## Cr2Tl (space group I4/mmm), +1.5% biaxial strain in the (001) plane
DFT-PBE results
atomic volume: 15 Å3/atom

## Hf2VTaSi4 (space group Pmmm)
DFT-PBE results
atomic volume: 16 Å3/atom

## TaCuBr2F (space group Pmmm)
DFT-r2SCAN results
atomic volume: 22 Å3/atom

## tetragonal SrCu₂O₂ (space group I4₁/amd), -2% biaxial strain in the (110) plane
PBE+D4 results
atomic volume: 15 Å3/atom

## Cr₂AlB₂ MAB phase
SevenNet-l3i5 (machine-learned potential) results
atomic volume: 10 Å3/atom

## tetragonal ZnO (space group P4₂/mnm), at 6 GPa
DFT (LDA) results
atomic volume: 11 Å3/atom
measured: ZnO (P63mc) at ambient pressure: volume 11.90 Å³/atom (293 K, diffraction)

## orthorhombic W₃ZrSe₈ (space group Pmm2), +1% uniaxial strain along [001]
PBE+D3(BJ) results
atomic volume: 21 Å3/atom

## SnGeSi (space group Imm2), -0.8% biaxial strain in the (100) plane
DFT-PBEsol results
atomic volume: 25 Å3/atom

## monoclinic In₆GaAlN₈ (space group Pm), -1.5% biaxial strain in the (001) plane
SevenNet-l3i5+D3(BJ) (machine-learned potential) results
atomic volume: 14 Å3/atom

## W2S3Te (space group Imm2)
rev-vdW-DF2 results
atomic volume: 20 Å3/atom

## rhombohedral Zr₂VWMn₄ (space group R-3m)
PET-OMat-S (machine-learned potential) results
atomic volume: 14 Å3/atom

## monoclinic Bi₂TiWO₈ (space group C2), -1.2% uniaxial strain along [010]
PET-OMat-S+D3(BJ) (machine-learned potential) results
atomic volume: 13 Å3/atom

## WMoO6 (space group P4/n), +0.5% biaxial strain in the (001) plane
DFT-PBE results
atomic volume: 14 Å3/atom

## MgCdHg3Te5 (space group Imm2)
DFT-PBEsol results
atomic volume: 34 Å3/atom

## B2 LuAu (space group Pm-3m)
vdW-DF-cx results
atomic volume: 21 Å3/atom
measured: volume 21.35 Å³/atom (diffraction)

## Fe2Co3Pt7Cu2 (space group P4mm)
DFT-PBEsol results
atomic volume: 13 Å3/atom

## rhombohedral YSc₂In₂N₅ (space group R3m), +1.5% uniaxial strain along [11-20]
PET-OMAD-S (machine-learned potential) results
atomic volume: 12 Å3/atom

## FeP (space group P63/mmc)
DFT-r2SCAN results
atomic volume: 12 Å3/atom
measured: FeP (Pna21): volume 11.65 Å³/atom (diffraction)

## trigonal LuScGa₂O₆ (space group P-3m1)
DFT-PBEsol results
atomic volume: 11 Å3/atom

## rhombohedral MgCd₃Zn₃Se₇ (space group R3m)
DFT (LDA) results
atomic volume: 25 Å3/atom

## tetragonal Li₂PdI₆ (space group I4/mmm)
DFT-PBEsol results
atomic volume: 34 Å3/atom

## tetragonal TiTaPtZn (space group P4mm)
DFT-r2SCAN results
atomic volume: 16 Å3/atom

## trigonal Ba₂LaFe₃O₉ (space group P-3m1), -2% uniaxial strain along [11-20]
DFT (LDA) results
atomic volume: 11 Å3/atom

## orthorhombic HfZr₅Au₂Ag (space group Fmm2)
DFT-PBEsol results
atomic volume: 20 Å3/atom

## simple cubic Sn, at 8 GPa
DFT-PBEsol results
atomic volume: 25 Å3/atom
measured: Sn (I41/amd) at ambient pressure: volume 27.05 Å³/atom (diffraction)

## orthorhombic In₄Ga₄Se₆TeS (space group Amm2), +2% uniaxial strain along [010]
PET-OMAD-S (machine-learned potential) results
atomic volume: 25 Å3/atom

## cubic GeZrO₃ (space group Pm-3m)
MACE-MPA-0 (machine-learned potential) results
atomic volume: 14 Å3/atom

## cubic Lu₂HgS₄ (space group Fd-3m)
DFT-PBE results
atomic volume: 25 Å3/atom

## monoclinic Hg₂Zn₂SeTe₃ (space group Pm), +2% biaxial strain in the (001) plane
PET-OMAD-S (machine-learned potential) results
atomic volume: 30 Å3/atom

## Pb2ZrHfO6 (space group Fm-3m)
SevenNet-0 (machine-learned potential) results
atomic volume: 15 Å3/atom

## monoclinic TiSiN₂O (space group Cc), +1.2% biaxial strain in the (010) plane
DFT-r2SCAN results
atomic volume: 14 Å3/atom

## trigonal Ga₂AlP₃ (space group P-3m1)
DFT (LDA) results
atomic volume: 16 Å3/atom